Computed values

Compound & Space group & Case & Functional & Bulk modulus B [GPa] & measured \\
\hline
Y2O2(CN2) & P-3m1 & - & r2SCAN+rVV10 & 133 & - \\
Ca$_{3}$Al$_{2}$Si$_{2}$B$_{12}$ & No. 139 & - & DFT (r2SCAN) & 126 & - \\
ferrous chromate & No. 65 & - & r2SCAN+U & 209 & - \\
LaAl2Ge2 & I4/mmm & - & DFT (r2SCAN) & 69 & - \\
BaCrSi$_{2}$O$_{6}$ & No. 139 & - & r2SCAN+rVV10 & 87 & - \\
ReOsIr$_{2}$ & No. 63 & no spin & DFT (PBE) & 377 & - \\
Ru$_{3}$IrSi$_{2}$ & No. 123 & - & DFT (PBE) & 277 & - \\
ScPtAl$_{2}$ & No. 63 & - & DFT (r2SCAN) & 124 & - \\
cesium nickel trichloride & No. 194 & - & r2SCAN+U & 19 & bulk modulus 22 GPa (295 K, from ultrasonic elastic constants) \\
CuAu3 & Pm-3m & - & DFT (r2SCAN) & 154 & - \\
BaCuN & No. 15 & - & r2SCAN+rVV10 & 61 & - \\
MnVO$_{4}$ & No. 65 & - & r2SCAN+U & 246 & - \\